At the AK13 level, YSc2InN4 (I4/mmm) shows a calculated energy gap of 1.27 eV. According to hybrid DFT (HSE06), Ni₂Cu₃Al₃ (P6̄2m, no. 189) has a calculated energy gap of 0.00 eV. According to hybrid DFT (HSE06), MgLaAuP₂ (P3m1, no. 156) has a calculated energy gap of 0.85 eV. According to HISS, Ca₄PNBr₂ (P2/m, no. 10) has a calculated energy gap of 2.51 eV. According to hybrid DFT (HSE06), Ca₃GeN₃ (R3̄, no. 148) has a calculated energy gap of 1.27 eV. According to PBEsol0, CsRb₂I₃ (P3̄m1, no. 164) has a calculated energy gap of 5.50 eV. According to hybrid DFT (HSE06), In₂GaAlAs₃P (Cm, no. 8) (-1% biaxial strain in the (001) plane) has a calculated energy gap of 1.31 eV. At the DFT (LDA) level, Rb₂KAu₃Bi₂ (R3̄m, no. 166) shows a calculated energy gap of 0.85 eV. According to optB88-vdW, Na₃LiSr₂O₄ (Cm, no. 8) has a calculated energy gap of 2.91 eV. At the DFT-PBEsol level, ZrCoNiZn (F4̄3m, no. 216) (+1% uniaxial strain along [111], other dimensions held) shows a calculated energy gap of 0.00 eV. At the hybrid DFT (HSE06) level, SnGe₅ (Imm2, no. 44) (+3% biaxial strain in the (010) plane) (remark: doubtful) shows a calculated energy gap of 0.22 eV. According to HSEsol, CsMg2Hg2As3 (Pmmm) has a calculated energy gap of 0.55 eV. At the r2SCAN-L level, VReP₂ (P3̄m1, no. 164) shows a calculated energy gap of 0.00 eV. At the N12-SX level, MgLa2 (Cmcm) shows a calculated energy gap of 0.00 eV. In experiments on unstrained SnBr2 (Pnma), the band gap is 3.5 eV (single crystal, 300 K, optical absorption). At the hybrid DFT (HSE06) level, SnBr2 (C2/m) (-1.5% uniaxial strain along [100]) shows a calculated energy gap of 2.44 eV. At the hybrid DFT (HSE06) level, Rb2SCl4IBr (I4mm) shows a calculated energy gap of 2.21 eV.